According to HSE06, Sr$_{2}$TiSnO$_{6}$ (space group P4/mmm) has a calculated E$_{g}$^dir of 3.791 eV.
According to B3LYP, hexagonal BN (under 3 GPa pressure) has a calculated E$_{g}$^dir of 5.042 eV. In experiments on BN (hexagonal (layered), P63/mmc), the smallest direct gap is 6.42 eV (film, 300 K, photocurrent excitation spectroscopy).
According to HSE06, ScHf2TaO8 (space group I-4) has a calculated E$_{g}$^dir of 5.581 eV.
According to revTPSS, MgZn$_{2}$O$_{3}$ (space group Imm2) (+2.4% [001] uniaxial strain) has a calculated E$_{g}$^dir of 1.373 eV. Experiment gives MgZn2O3 (alloy, P63mc) a band gap of 3.99 eV (film, optical transmission).
At the HSE06 level, ordered In$_{0.5}$Ga$_{0.25}$Al$_{0.25}$Sb$_{0.25}$As$_{0.75}$ (space group Pmm2) (+2% uniaxial deformation along [010], cell otherwise fixed) shows a calculated E$_{g}$^dir of 0.818 eV.
At the r2SCAN+rVV10 level, GeBi$_{3}$SbSe$_{7}$ (space group P3m1) shows a calculated E$_{g}$^dir of 0.514 eV.
At the HSE06@PBE level, SrPbF4 (space group R-3m) (+1% biaxial strain in the (0001) plane) shows a calculated E$_{g}$^dir of 6.335 eV.
At the r2SCAN level, GeSiN2O (space group Cc) shows a calculated E$_{g}$^dir of 4.506 eV.
According to HSE06@PBE, ordered Na$_{0.5}$K$_{0.5}$Cl (space group P4/mmm) has a calculated E$_{g}$^dir of 6.067 eV.
According to vdW-DF-C09, TiO2-II (space group Pbcn) (-0.5% uniaxial strain along [001]) has a calculated E$_{g}$^dir of 2.739 eV. In experiments on unstrained TiO2 (anatase, I41/amd), the smallest direct gap is 3.5 eV.
According to r2SCAN, S (space group P3221) (remark: doubtful: it relaxed to a cell whose proportions differ from the given one's by over 8%) has a calculated E$_{g}$^dir of 2.712 eV.
At the HSE06@PBE level, ordered Hf$_{0.25}$Zr$_{0.75}$O$_{2}$ (space group C222) ((100) in-plane biaxial strain of +1.5%) shows a calculated E$_{g}$^dir of 6.165 eV.